First-principles data

We ran GGA-PBE on ScH2F in P4/mmm, #123 and found that its C13 is 8.89 GPa, its C33 is 261.8 GPa, its C44 is 14.01 GPa, its Voigt-Reuss-Hill Poisson ratio ν_VRH is 0.291, its longitudinal wave velocity of the polycrystalline aggregate is 7.153 km/s and its transverse sound velocity vt of the polycrystalline aggregate is 3.882 km/s. When an ultrathin sheet of Ge2TeSe is calculated with DFT-LDA, the conduction band minimum below the vacuum level is 3.8 eV. We ran GGA-PBEsol on CdSiN2 in R3m, #160 (-0.5% (0001) biaxial strain) and found that its volume per atom is 12 Å³/atom. We ran GGA-PBE on a sheet of AgPb4O4Cl (+1% biaxial strain in its plane) and found that its calculated minimum direct band gap is 2.896 eV. In experiments on Cu2O (Pn-3m), the band gap is 2.17 eV. When Cu2O (cuprous oxide) in Pn-3m, #224 is calculated with GGA-PBEsol, the calculated bandgap is 0.6 eV. We ran GGA-PBE on Li2Sr4Mn3P6 in Cmcm, #63 and found that its net spin moment is 0.0 μ_B/atom. When NbMoSe3Te in P3m1, #156 is calculated with PBE+D3(BJ), the ΔHf is -0.6 eV per atom. When HfTa3Si8 in Amm2, #38 is calculated with PET-OMAD-S (machine-learned potential), the lowest ω_opt(Γ) (< 0 if imaginary) is 79.37 cm^-1. We ran GGA-PBE on Mo (molybdenum) (under biaxial strain of +1.5% in the (001) plane, other dimensions fixed) (remark: doubtful) and found that its total energy per atom referenced to zero strain is 13.04 meV/atom. When AgAsS2 in R-3m, #166 is calculated with PBE+D3(BJ), the bulk modulus K is 82 GPa. When Bi3MnO6 in P31c, #159 is calculated with PBE+U, the maximum local spin moment is 4.120 μ_B. In the lab, GaSe (P63mc) shows a volume of 24.41 Å³/atom (diffraction). We ran PBE+D3(BJ) on 4H-gallium selenide and found that its volume per atom is 25 Å³/atom. We ran r²SCAN on Sr2SnTiO6 in P4/mmm (remark: doubtful) and found that its effective mass of electrons is 0.70 m0. When LiScF4 in Cmmm (at 1 GPa) is calculated with GGA-PBEsol, the lattice parameter a is 6.534 Å, the lattice parameter b is 6.566 Å, the c lattice constant is 3.196 Å, the mass density is 3.098 g cm⁻³, the mean nearest-neighbour distance is 1.980 Å and the mean bond length between the Li site and its 6 nearest neighbours is 2.040 Å. When AuCuSn8 in C222, #21 (-2% axial strain in the [100] direction) is calculated with GGA-PBEsol, the d_max from Au to its first coordination shell is 2.873 Å and the mean transverse normal strain is 0.789 %. When Mg3Hg5O8 in Pm is calculated with GGA-PBE, the volume per atom is 16 Å³/atom. When YAlN2 in I4_1/amd, #141 is calculated with GGA-PBE, the mass density is 4.954 g cm⁻³, the mean nearest-neighbour distance is 2.048 Å, the lattice parameter a is 4.740 Å, the c lattice constant is 8.586 Å and the mean bond length between the Al site and its 6 nearest neighbours is 2.235 Å. We ran DFT-LDA on LaNiIn2 in Cmmm (+0.75% shear strain between [001] and [100]) and found that its DOS within ~0.2 eV of EF is 0.707 states/eV per atom. We ran HSE on Al2SbAs in P-4m2, #115 (P222 configuration) and found that its calculated bandgap is 1.4 eV. When LaCuOSe in P4/nmm is calculated with GGA-PBE, the lowest ω_opt(Γ) (< 0 if imaginary) is 49.74 cm^-1, the ε∞ (isotropic average) is 8.101 and the orientationally averaged refractive index in the long-wavelength limit is 2.846. We ran DFT-LDA on orthorhombic nickel germanide in Pnma, #62 (+1% (001) biaxial strain) and found that its DOS within ~0.2 eV of EF is 0.294 states/eV per atom. When W2MoO9 in Cmmm, #65 (+0.8% axial strain in the [001] direction) is calculated with GGA-PBE (remark: doubtful: the gap is so narrow that the bands may be inverted), the directionally averaged hole effective mass (harmonic mean) is 1.947 m0. We ran DFT-LDA on TlBiSSe in C2/m, #12 (remark: doubtful: it includes the strain energy of another functional's geometry) and found that its ΔHf is -0.4 eV per atom. When Y2Sc3GaN6 in P3m1, #156 is calculated with B3LYP, the calculated minimum direct band gap is 2.586 eV.